First-principles data

* ordered Mg₀.₅Zn₀.₅O (space group Pna2₁): an independent-particle absorption spectrum (r²SCAN, shifted to HSE06's gap) theoretical absorption onset offset E_onset − Eg 0.02 eV, birefringence at a wavelength of 589 nm 0.012, real refractive index (589 nm) 1.80
* BaGa2GeSe6 (space group P1): an independent-particle absorption spectrum (r²SCAN, shifted to HSE06's gap) theoretical absorption onset offset E_onset − Eg 0.09 eV, birefringence at a wavelength of 589 nm 0.109, real refractive index (589 nm) 2.73
* LaBN2 (space group P-1), gap: HSE06, wavelength: 589, thickness: 500: an independent-particle absorption spectrum (r²SCAN, shifted to HSE06's gap) theoretical absorption onset offset E_onset − Eg 0.24 eV, real refractive index (589 nm) 2.51, birefringence at a wavelength of 589 nm 0.179
* Ba₂GeTe₂Se₂ (space group P2₁/m): an independent-particle absorption spectrum (r²SCAN, shifted to HSE06's gap) theoretical absorption onset offset E_onset − Eg 0.52 eV, birefringence at a wavelength of 589 nm 0.488, real refractive index (589 nm) 2.92
* AgIn3Sb2Te2 (space group P-4m2): an independent-particle absorption spectrum (r²SCAN, shifted to HSE06's gap) theoretical absorption onset offset E_onset − Eg 0.09 eV, birefringence at a wavelength of 589 nm 0.066, real refractive index (589 nm) 3.85
* monoclinic aluminum niobate, gap: HSE06, wavelength: 589, thickness: 500: an independent-particle absorption spectrum (r²SCAN, shifted to HSE06's gap) theoretical absorption onset offset E_onset − Eg 0.25 eV, real refractive index (589 nm) 2.01, birefringence at a wavelength of 589 nm 0.080
* InAl₂N₃ (space group Cmc2₁), gap: HSE06, wavelength: 589, thickness: 500: an independent-particle absorption spectrum (r²SCAN, shifted to HSE06's gap) theoretical absorption onset offset E_onset − Eg 0.05 eV, real refractive index (589 nm) 2.24, birefringence at a wavelength of 589 nm 0.034
* SrV₂O₅ (space group Pmmn), gap: own, wavelength: 633, thickness: 200: r²SCAN+U theoretical absorption onset offset E_onset − Eg 0.09 eV, theoretical Kane energy at the minimum direct band gap 0.00 eV, real refractive index (633 nm) 2.26, birefringence at a wavelength of 633 nm 0.142
* corundum-type gallium oxide: an independent-particle absorption spectrum (r²SCAN, shifted to HSE06's gap) theoretical absorption onset offset E_onset − Eg 0.25 eV, birefringence at a wavelength of 589 nm 0.028, real refractive index (589 nm) 1.94 [observed: Ga2O3 (R-3c): refractive index = 2.01 (film, 269 nm, at 633 nm, spectroscopic ellipsometry)]
* Bi2O2(TeO3) (space group Aem2), gap: HSE06, wavelength: 589, thickness: 500: an independent-particle absorption spectrum (r²SCAN, shifted to HSE06's gap) theoretical absorption onset offset E_onset − Eg 0.26 eV, real refractive index (589 nm) 2.29, birefringence at a wavelength of 589 nm 0.061 [observed: refractive index = 2.46 (smirnite, at 589 nm, greatest principal value)]
* Ba3SiO5 (space group I4/mcm): an independent-particle absorption spectrum (r²SCAN, shifted to HSE06's gap) theoretical absorption onset offset E_onset − Eg 0.54 eV, birefringence at a wavelength of 589 nm 0.010, real refractive index (589 nm) 1.87
* Cu2MgSiTe4 (space group I-42m): an independent-particle absorption spectrum (r²SCAN+rVV10, shifted to HSE06's gap) theoretical absorption onset offset E_onset − Eg 0.13 eV, birefringence at a wavelength of 589 nm 0.270, real refractive index (589 nm) 3.61
* Bi₂TeSe₂ (space group Pnma), gap: HSE06, wavelength: 589, thickness: 500: an independent-particle absorption spectrum (r²SCAN, shifted to HSE06's gap) theoretical absorption onset offset E_onset − Eg 0.17 eV, real refractive index (589 nm) 5.30, birefringence at a wavelength of 589 nm 1.469
* ZrSnO₄ (space group P2/c): an independent-particle absorption spectrum (r²SCAN, shifted to HSE06's gap) theoretical absorption onset offset E_onset − Eg 0.18 eV, birefringence at a wavelength of 589 nm 0.063, real refractive index (589 nm) 2.04
* ZrNb3O6 (space group R-3), gap: HSE06, wavelength: 589, thickness: 500: an independent-particle absorption spectrum (r²SCAN, shifted to HSE06's gap) theoretical absorption onset offset E_onset − Eg 0.25 eV, real refractive index (589 nm) 3.06, birefringence at a wavelength of 589 nm 0.080
* Rb₂LiNbS₄ (space group Fddd): an independent-particle absorption spectrum (r²SCAN+rVV10, shifted to HSE06's gap) theoretical absorption onset offset E_onset − Eg 0.21 eV, birefringence at a wavelength of 589 nm 0.095, real refractive index (589 nm) 2.17